Simulation summary

Q: What does r²SCAN give for orthorhombic Mo<sub>2</sub>C (+0.5% (100) biaxial strain)?
A: The a is 4.697 Å, the cell length b is 6.089 Å, the c is 5.236 Å, the ρ is 9.044 g/cc, the ⟨d<sub>NN</sub>⟩ is 2.096 Å and the minimum distance from C to its nearest neighbors is 2.096 Å.
When Mo2C (orthorhombic beta phase, Pbcn) is measured, a = 4.733, b = 6.029, c = 5.205 Å (300 K, Pbcn setting, powder XRD, on the paper's own axes). When unstrained Mo2C (β, orthorhombic, Pbcn) is measured, the density is 9.18 g/cm³.

Task: estimate the optB86b-vdW result for PuSi2 (Cmmm).
Answer: magnetic moment 0.00 μB per atom

Task: estimate the GGA-PBEsol result for Ti<sub>4</sub>N<sub>3</sub> (Cmmm, No. 65).
Answer: DOS near E<sub>F</sub> (about ±0.2 eV) 0.512 states/eV per atom

Task: estimate the Stillinger-Weber (force field) result for ordered Cd<sub>0.875</sub>Hg<sub>0.125</sub>Se<sub>0.125</sub>Te<sub>0.875</sub> (Pmm2, No. 25).
Answer: B<sub>0</sub> 44 GPa